Formula; Space group; System; Functional; Remark; Result; measured
ordered Si0.5Ge0.5; I-4m2; -; PBE+SOC; -; cell volume per atom 17 A^3/atom; -
CuInO; Aem2; -; LDA; -; N(E) within ~0.4 eV of EF 0.190 states/eV per atom; -
tetragonal perovskite BTO; -; -1.2% biaxial strain parallel to (001); HSE03; -; calculated energy gap 3.0 eV; unstrained BaTiO3 (perovskite, P4mm): band gap = 3.3 eV (approximate)
rock salt tantalum monocarbide; Fm-3m; -; PET-OMat-S (machine-learned potential); -; "isotropic shear modulus μ (Hill approximation) 178.6 GPa; VRH Young's modulus 452.4 GPa; C11 667.0 GPa; C12 151.3 GPa; C44 139.2 GPa; νH 0.267"; shear modulus = 220 GPa (B1, 300 K), Young's modulus = 487 GPa (nanoindentation), C11 = 550 GPa (B1, single crystal, neutron data), C12 = 150 GPa (B1, single crystal, neutron data), C44 = 153 GPa (B1, single crystal, ultrasonics), Poisson's ratio = 0.24 (298 K)
wurtzite ZnS; P63mc; -; r2SCAN; -; cell volume per atom 19 A^3/atom; volume = 19.81 Å³/atom (diffraction)
Ti2ZrPb3O9; Pmm2; +1.6% biaxial strain parallel to (001); PBE; -; "strain-induced change in total energy 2.134 meV/atom; half-trace of the in-plane stress tensor (compression negative) 1.453 GPa"; -
GaIn2As2Sb; P3m1; in the In2GaP2Sb lattice; PBEsol; -; "average distance from each atom to its closest neighbor 2.525 Å; average distance from the As site to its 4 nearest neighbors 2.527 Å"; -
La5Si5I3; C2/m; -3% equibiaxial strain in (001), other strain components zero; PET-OMat-S (machine-learned potential); -; "strain-induced change in total energy 18.44 meV/atom; half-trace of the in-plane stress tensor (compression negative) -3.590 GPa"; -
PbNiPd; P4/nmm; -; PBEsol; -; ρλ along the c-axis 12.87 10⁻¹⁶ Ω m²; -
AgGaSeS; I212121; -; PBE0@PBE; -; calculated energy gap 2.5 eV; AgGaSeS (alloy, I-42d): band gap = 2.33 eV (nanostructure, UV-vis absorption edge extrapolation)
manganese(II) telluride; Cmcm; +4.5% biaxial strain parallel to (001); PBEsol; -; cell volume per atom 22 A^3/atom; unstrained MnTe (P63/mmc): volume = 25.20 Å³/atom (diffraction)
GeSnSi2O8; P3; -; PBE; -; "a-axis lattice constant 5.284 Å; unit-cell parameter c 9.259 Å; density 2.785 g cm⁻³; average distance from each atom to its closest neighbor 1.691 Å"; -
Ge2Si3C3Sn2; R3m; -; SevenNet-0 (machine-learned potential); -; bulk modulus B 90 GPa; -
NiPt2Fe; Pmmm; -; PBEsol; -; "a-axis lattice constant 2.676 Å; cell length b 3.639 Å; unit-cell parameter c 5.384 Å; density 15.98 g cm⁻³; average distance from each atom to its closest neighbor 2.627 Å; minimum distance from Fe to its nearest neighbors 2.635 Å"; NiPt2Fe (ferronickelplatinum, P4/mmm): density = 15.39 g/cm³
Zn5Pt5Sr2; Amm2; in the Sr2Pt5Cd5 lattice; PBEsol; -; N(E) within ~0.4 eV of EF 0.387 states/eV per atom; -
lithium calcium aluminum fluoride; P312; -; PBE; -; cell volume per atom 12 A^3/atom; LiCaAlF6 (P-31c): volume = 11.57 Å³/atom (diffraction)
GaNbTe2Se2; -; sheet; PBE; doubtful; work function 5.0 eV; -
Sn2Ge3SiN8; C2; +3.6% equibiaxial strain in (001), other strain components zero; MACE-MPA-0+D3(BJ) (machine-learned potential); -; "strain-induced change in total energy 38.67 meV/atom; half-trace of the in-plane stress tensor (compression negative) 12.75 GPa"; -
ordered Cd0.5Zn0.5S; P3m1; +3% biaxial strain parallel to (11-20); LDA; -; cell volume per atom 22 A^3/atom; -
MnVSb2; P-3m1; -; SevenNet-0 (machine-learned potential); -; "isotropic shear modulus μ (Hill approximation) 23.34 GPa; VRH Young's modulus 64.24 GPa; C11 100.4 GPa; C12 82.55 GPa; C13 75.03 GPa; C33 110.9 GPa"; -
HgZnAsBr; R3m; -; r2SCAN; -; cell volume per atom 27 A^3/atom; -
Zr2HfBa3O9; Amm2; in the Ba3HfTi2O9 lattice; r2SCAN; doubtful; hole effective mass (harmonic mean over directions) 1.208 m0; -
ordered ZnSe0.5Te0.5; P3m1; -; TASK; -; hole effective mass (harmonic mean over directions) 0.328 m0; -
MnP-type nickel monosilicide; Pnma; at a pressure of 20 GPa; PET-OMAD-S (machine-learned potential); -; softest optical mode frequency at q = 0 (negative if unstable) 186.8 1/cm; -
ordered Mg0.5Zn0.5O; P4/mmm; -0.75% biaxial strain parallel to (100); PBE; -; "softest optical mode frequency at q = 0 (negative if unstable) 180.3 1/cm; average electronic part of the relative permittivity 4.277"; -
Sb2RhCoO6; P4mm; -; LDA; -; N(E) within ~0.2 eV of EF 0.596 states/eV per atom; -
Ge3Hf3N8; P-6; -; PBE; doubtful: it includes the strain energy of another functional's geometry; E_form -0.6 eV per atom; -
SnBaCO; P3m1; at a pressure of 2 GPa; PBEsol; -; calculated direct band gap 0.665 eV; -
Al2SiO5; C2/c; -; PET-MAD-S 1.6+D3(BJ) (machine-learned potential); -; cell volume per atom 8 A^3/atom; Al2SiO5 (P-1): volume = 9.19 Å³/atom (diffraction)
CoPt3Cu3; Imm2; +2.25% biaxial strain in the (001) plane, other dimensions held; EAM (force field); -; "strain-induced change in total energy 14.81 meV/atom; half-trace of the in-plane stress tensor (compression negative) 7.853 GPa"; -
ZrAl6SrO12; C2; -2% biaxial strain parallel to (100); SevenNet-l3i5+D3(BJ) (machine-learned potential); -; "strain-induced change in total energy 6.242 meV/atom; half-trace of the in-plane stress tensor (compression negative) -4.224 GPa"; -
GST124; -; isolated sheet; HSE06@PBE; -; calculated direct band gap 0.866 eV; -